hexagonal titanium tantalum aluminum carbide (TiTaAlC) (#187)
functional: PET-OMAD-S (machine-learned potential)
relative energy vs. the P63mc polymorph: 3.25 meV per atom

HfSnS4 (P3m1), +1.5% biaxial strain in the (0001) plane
functional: HSE06+D3(BJ)
calculated E_g^dir: 2.708 eV

orthorhombic potassium yttrium lutetium fluoride (KYLuF7) (#38)
functional: MS-PBEl
heat of formation: -3.8 eV/atom

V3Zn6Al2Ga (C2/m), -0.75% biaxial strain in the (001) plane
functional: PBEsol+DMFT
calculated bandgap energy: 0.0 eV

monoclinic titanium vanadium chromium nitride (Ti3VCr2N6) (#12)
functional: DFT-LDA
remark: doubtful
calculated bandgap energy: 0.0 eV

rhombohedral AlB3NSb3 (#160)
functional: r²SCAN
heat of formation: 0.6 eV/atom

orthorhombic niobium tungsten titanium carbide (NbWTiC3) (#38)
functional: GGA-PBEsol
remark: doubtful
bulk resistivity at room temperature: 89 micro-ohm cm

monoclinic Al-W-Mo compound Al3W2Mo (#10)
functional: r²SCAN
remark: without LO-TO splitting
highest-frequency Γ mode without LO–TO splitting: 373 cm-1

monoclinic ClN3Sr (#11)
functional: B3LYP+SOC
elastic-constant Debye temperature T_D: 324.9 K

ferroelectric LiO3Ta, -1.5% uniaxial strain parallel to [0001]
functional: PET-OMat-S (machine-learned potential)
V/N: 11 A^3/atom
experiment: unstrained LiO3Ta (R3c): volume = 10.56 Å³/atom (diffraction)

orthorhombic Cu-Pt compound CuPt (#51)
functional: rev-vdW-DF2
mean density of states in a window of roughly ±0.4 eV centred on E_F: 1.026 states/eV per atom

SiO2 (Ibam)
functional: HSE
remark: without LO-TO splitting
highest-frequency Γ mode without LO–TO splitting: 1224 cm-1
experiment: SiO2 (rutile (stishovite), P42/mnm): highest zone-centre phonon = 967 cm⁻¹ (Raman scattering)

cubic gold calcium bismuth antimonide (Au4Ca4Bi3Sb) (#215)
functional: HSE
mean density of states in a window of roughly ±0.4 eV centred on E_F: 0.065 states/eV per atom
G_Hill: 28.89 GPa
modulus of elasticity (Hill average): 74.20 GPa
frequency of the highest optical mode at Γ in the computed cell: 190.3 cm-1
ΔE_mix vs. F-43m AuCaBi and F-43m AuCaSb: 1.756 meV per atom
Poisson's ratio from the Hill-averaged bulk and shear moduli: 0.284

cubic Sc-Cu compound ScCu5 (#216)
functional: HISS
mean density of states in a window of roughly ±0.2 eV centred on E_F: 0.453 states/eV per atom

rhombohedral Al3B2Ga3P8 (#160)
functional: HISS+SOC
calculated bandgap energy: 1.8 eV

VMoSi4 (C2/m)
functional: WC
mean density of states in a window of roughly ±0.2 eV centred on E_F: 0.354 states/eV per atom